* orthorhombic Ca2CdSb2 (space group #62): evGW0 from r2SCAN Eg^dir (evGW₀) 0.95 eV
* Sr2CaMoO6 (space group P21/c): evGW0 from r2SCAN Eg^dir (evGW₀) 4.63 eV; vs lab value: optical gap = 2.7 eV (at room temperature, from the onset of optical absorption)
* rhombohedral Ga2P2Sr (space group #166): evGW0 from r2SCAN Eg^dir (evGW₀) 1.19 eV
* rhombohedral ordered Ga0.5Al0.5Sb (space group #160): evGW0 from r2SCAN Eg^dir (evGW₀) 1.16 eV
* Sr2Sn (space group Pnma): evGW0 from r2SCAN Eg^dir (evGW₀) 0.80 eV
* trigonal GaO3Si (space group #162): evGW0 from r2SCAN Eg^dir (evGW₀) 6.74 eV
* trigonal GaO3Sn (space group #162): evGW0 from r2SCAN Eg^dir (evGW₀) 3.67 eV
* monoclinic MgTe3Zn2 (space group #9): evGW0 from r2SCAN Eg^dir (evGW₀) 3.07 eV
* monoclinic BiO4Sc (space group #13): evGW0 from r2SCAN Eg^dir (evGW₀) 2.96 eV
* monoclinic ordered Sc0.25Al0.75N (space group #8): evGW0 from r2SCAN Eg^dir (evGW₀) 5.77 eV
* double perovskite Ba2InNbO6: evGW0 from r2SCAN Eg^dir (evGW₀) 5.87 eV
* InGeSe (space group R-3m): evGW0 from r2SCAN Eg^dir (evGW₀) 0.87 eV
* monoclinic MgP4 (space group #14): evGW0 from r2SCAN Eg^dir (evGW₀) 1.59 eV
* monoclinic In3N4Y (space group #8): evGW0 from r2SCAN Eg^dir (evGW₀) 1.38 eV
* double perovskite AlCa2O6Ta: evGW0 from r2SCAN Eg^dir (evGW₀) 7.13 eV
* monoclinic O8TiW2 (space group #15): evGW0 from r2SCAN Eg^dir (evGW₀) 4.42 eV